SnSi₃C₄ [Amm2, no. 38], ε_[001] = +3%, uniaxial by GFN1-xTB (tight binding) => calculated E_gap 1.51 eV
Zr₂InS₃ [P-3m1, no. 164], at a pressure of 1.5 GPa by PBE+SOC => electronic density of states near the Fermi level (within about 0.2 eV) 0.467 states/eV per atom
SrCaRu2O6 [I-42m], +1.5% biaxial strain in the (100) plane by MACE-MPA-0 (machine-learned potential) => volume per atom 12.3 Å^3/atom
BaFe₂PbO₆ [P4/mmm, no. 123] by MACE-MPA-0 (machine-learned potential) => volume per atom 12.8 Å^3/atom
Ga₃AlO₆ [R3, no. 146] by PBE0@PBE => calculated direct band gap 5.542 eV; vs measured: Al0.5Ga1.5O3 (alloy, monoclinic beta, C2/m): band gap 5.15 eV (film, XPS energy loss onset)
potassium azide [P4/mmm, no. 123] by DFT-PBEsol => elastic stiffness c44 0.03 GPa
Sn₃GeSi₂ [P3m1, no. 156], biaxial ε∥ = +0.5%, (10-10) plane by GFN1-xTB (tight binding) => strain-induced change in total energy 0.414 meV/atom, average in-plane stress (tensile positive) 0.484 GPa
titanium dioxide-II [Pbcn, no. 60], biaxial ε∥ = +0.75%, (100) plane by DFT-PBE (remark: doubtful) => CBM effective mass 2.00 mₑ; vs measured: unstrained TiO2 (anatase, I41/amd): electron mass 1 m_e (smallest effective mass, slightly oxygen-deficient)
AuNi₃In₂ [P-6m2, no. 187] by MACE-MPA-0 (machine-learned potential) => bulk modulus 97 GPa
AlBN₂ [P3m1, no. 156], at a pressure of 4 GPa by DFT-PBEsol => low-frequency dielectric constant 10.1
Bi2ScAlO6 [P4/mmm], at 4 GPa by DFT-PBE => volumetric strain -2.295 %
HfZr₄O₁₀ [I4/m, no. 87], biaxial ε∥ = -1.5%, (001) plane by DFT-PBEsol => lattice strain perpendicular to the (001) planes 0.611 %
Sb₂SSeI₂, 2D sheet, biaxial strain ε∥ = -1.5% by PBE+D3 => E_vac − E_CBM 4.32 eV
VReS4, sheet, +4.5% uniaxial strain along a shortest lattice vector by DFT-r2SCAN => E_vac − E_VBM 5.73 eV
zirconium titanate [P2₁/m, no. 11] by DFT (LDA) => ΔEf -3.57 eV per atom; vs measured: ZrTiO4 (alloy, Pbcn): formation enthalpy -2024 kJ/mol (298 K, oxide-melt solution calorimetry)
CuAu-ordered GaAlN₂ by PET-OMat-S (machine-learned potential) => volume per atom 11.2 Å^3/atom
MgZnCl₄, 2D sheet by DFT-HSE06 => E_vac − E_VBM 8.86 eV
defect chalcopyrite HgAl2Se4 [I-4], at 2 GPa by DFT-PBEsol => hole conductivity effective mass (directional harmonic mean) 0.305 mₑ
SiGe [P3m1, no. 156] by DFT-PBE => volume per atom 22.0 Å^3/atom
MoPt₂Ni₃Si₆ [P4mm, no. 99] by SevenNet-l3i5 (machine-learned potential) => volume per atom 13.2 Å^3/atom
MnCoNi₆ [C2/m, no. 12], biaxial ε∥ = -1%, (001) plane by DFT-PBE => net magnetic moment μ 1.08 Bohr magnetons per atom
CuAlSSe [R3m, no. 160], biaxial ε∥ = -1.5%, (11-20) plane by PET-MAD-S 1.6 (machine-learned potential) => lowest zone-centre optic mode frequency (negative when imaginary) 59.01 cm^-1
CuZnAlBi₂ [Pmmm, no. 47] by DFT-r2SCAN => density of states at the Fermi level 0.414 states/eV per atom
Mn₃NiCu₂Al₆ [P2/m, no. 10], at a pressure of 4.5 GPa by DFT-PBEsol => net magnetic moment μ 0.50 Bohr magnetons per atom
In₂Ga₃AlAs₆ [Cm, no. 8] by MACE-MPA-0 (machine-learned potential) => volume per atom 25.7 Å^3/atom
MoMnO4 [Cmmm] by DFT-PBEsol => volume per atom 10.0 Å^3/atom; vs measured: MoMnO4 (C2/m): volume 14.23 Å³/atom (diffraction)
Ga₂InN₃ [P-3m1, no. 164], ε_[11-20] = +1%, uniaxial by HSE06@PBE => calculated E_gap 1.19 eV
LiGaC [P6₃/mmc, no. 194] by DFT-PBE (remark: without LO-TO splitting) => highest phonon wavenumber at q = 0 (without LO–TO splitting) 636 cm^-1
zinc-blende boron phosphide [F-43m, no. 216] by PBE+D3 => hole conductivity effective mass (directional harmonic mean) 0.285 mₑ
Hf₂ZrS₂Se₄, 2D sheet by DFT-PBEsol => E_vac − E_CBM 5.22 eV
Cd₂HgS₂Se [P3m1, no. 156] by DFT-PBE => arithmetic mean of the Voigt and Reuss shear moduli 15.82 GPa, E_Hill 42.92 GPa, elastic stiffness c11 75.82 GPa, elastic stiffness c12 38.94 GPa, elastic stiffness c13 34.33 GPa, elastic stiffness c33 81.93 GPa
In₂Ga₂Se₃Te [P3m1, no. 156], biaxial ε∥ = +1.5%, (0001) plane by PBE+D3(BJ) => strain-induced change in total energy 2.695 meV/atom, average in-plane stress (tensile positive) 1.036 GPa